Interstitial F in Ni8GeSi7 [P-1] was studied in r2SCAN (remark: with the framework broken), where its binding energy of a single interstitial F atom equals -0.09 eV. Within r2SCAN+rVV10, a ZnSnBi2(213) slab [I-42d, no. 122] is found to have a surface energy per unit area of 0.57 J m-2. TiPd2Zn [I4/mmm] was studied in r2SCAN, where its volume per atom equals 14.5 Å³/atom. Within r2SCAN, WMo3 [Fm-3m, no. 225] is found to have a volume per atom of 15.7 Å³/atom. Within r2SCAN, La2NiBi [Pnma] is found to have a K0 of 50 GPa. In experiments on NbN (Fm-3m), the volume is 10.50 Å³/atom (diffraction). epsilon-NbN was studied in r2SCAN, where its volume per atom equals 10.8 Å³/atom. Experiment gives SrHfO3 (cubic perovskite, Pm-3m) a band gap of 6.1 eV. SrHfO3 [R-3, no. 148] was studied in HSE06, where its theoretical bandgap equals 6.19 eV. Interstitial O in Pr3Th5As8 [R-3m] was studied in r2SCAN (remark: 4f moments left out), where its effective volume of one added oxygen atom equals 5.4 Å3 and its change in the cell's net magnetic moment due to a single oxygen interstitial equals 0.00 μ_B. Within RPA, on RPBE's structures, the (11-20) surface of V4CrRu [P3m1] (sites: 2) is found to have an E_ads^RPA(CO) of -2.20 eV. Co15B16As [Cm, no. 8] was studied in r2SCAN, where its shear modulus G equals 114 GPa and its Young's modulus E equals 302 GPa. a TiTa3B4(001) slab [Pmm2, no. 25] was studied in PET-MAD, where its ΔE_ads of undissociated H2O (relaxed and computed with an ML potential) equals -0.95 eV. The (11-1) surface of LiTl7Ti8W8O40F8 [Cm] was studied in r2SCAN (remark: perhaps lowered by a distortion), where its surface energy per unit area equals 0.56 J m-2.